DFT results

[DFT-r2SCAN] BaPb₂O₃ [Imma, No. 74] (remark: doubtful): m_e* = 0.98 mₑ
[DFT-HSE06] HfMo₃Zr₂C₂N₄ [Amm2, No. 38]: heat of formation = -0.70 eV atom⁻¹
[DFT-PBEsol] PbBiO₂F [P2₁/m, No. 11], uniaxial [001] strain of +1.5%: V/N = 18.2 Å³/atom
[r2SCAN+SOC] LT-ZrMo₂O₈, +2% uniaxial deformation along [001], cell otherwise fixed: strain energy = 2.303 meV per atom, uniaxial tensile stress (negative in compression) = 1.870 GPa
[PET-OMat-S (machine-learned potential)] Al₄PAs₃ [Amm2, No. 38]: K_0 = 71 GPa
[DFT-r2SCAN] BaNb₂O₆ [C2/m, No. 12]: V/N = 15.7 Å³/atom; vs lab value: BaNb2O6 (P21/c): volume 13.86 Å³/atom (diffraction)
[DFT-HSE06] Al₂SnTe [I-42d, No. 122]: computed bandgap energy = 1.66 eV
[DFT-PBEsol] KTaO₃ [Pm-3m, No. 221], uniaxial [111] strain of -1%: strain energy = 1.024 meV per atom, uniaxial tensile stress (negative in compression) = -2.589 GPa
[DFT-HSE06] LiFeTi₂O₆ [R3, No. 146] (remark: not the ground state): max. atomic spin moment m_s = 4.161 μ_B
[DFT (LDA)] Zr₂Ni₂Sn [Cmmm, No. 65]: V/N = 16.7 Å³/atom; vs lab value: Zr2Ni2Sn (P4/mbm): volume 17.05 Å³/atom (diffraction)
[DFT-PBEsol] GaB3N3P [R3m] (remark: without LO-TO splitting): ω_max(Γ) = 1165 cm^-1
[DFT-PBEsol] Ag₂ZnSnSe₃S [Cm, No. 8]: V/N = 24.7 Å³/atom
[DFT-r2SCAN] Zr₂Co₂Ni [Immm, No. 71]: computed bandgap energy = 0.00 eV
[WC] chalcostibite CuSbS2 [Pnma]: computed bandgap energy = 0.60 eV; vs lab value: band gap 1.5 eV (direct, p-type)
[DD-RSH-CAM] CsLiNiF6 [P312]: computed direct gap E_g,dir = 8.531 eV
[PET-OMAD-S (machine-learned potential)] Rb₂ZnGeS₄ [I-42m, No. 121], lattice fixed to that of Rb₂ZnGeSe₄ (remark: without LO-TO splitting): ω_max(Γ) = 365 cm^-1
[DFT-PBEsol] V₂W [I4/mmm, No. 139], lattice fixed to that of Ta₂W: mean density of states in a window of roughly ±0.2 eV centred on E_F = 1.478 states/eV per atom, average band velocity magnitude at E_F = 3.057 10⁵ m/s
[DFT-r2SCAN] Sr₂Ca₂Mg₂AsP₃ [Cm, No. 8], shear strain of +1.5% between the [001] and [010] directions: strain energy = 0.714 meV per atom, shear stress component = 0.604 GPa
[DFT-r2SCAN] Lu4SnC2Bi [P-6m2]: stiffness matrix element C33 = 173.8 GPa, stiffness matrix element C44 = 52.88 GPa, Hill-averaged Poisson ratio = 0.245, longitudinal sound velocity v_l (polycrystalline) = 3.977 km/s, aggregate shear-wave velocity V_S = 2.310 km/s, Debye temperature from elastic constants = 278.0 K
[SOGGA11] Sc₂InN [C2/m, No. 12]: mean density of states in a window of roughly ±0.4 eV centred on E_F = 0.556 states/eV per atom
[DFT-PBEsol] LaHSe₂ [P2₁/m, No. 11] (remark: without LO-TO splitting): ω_max(Γ) = 2275 cm^-1
[DFT (LDA)] Pb2SrS3 [P-3m1]: Debye temperature from elastic constants = 258.5 K
[PET-OMat-S (machine-learned potential)] BeZnS2 [P-4m2], +1.5% uniaxial strain along [001]: V/N = 17.3 Å³/atom
[vdW-DF3-opt2] TaVPd₂Al₂ [P-4m2, No. 115]: V/N = 17.4 Å³/atom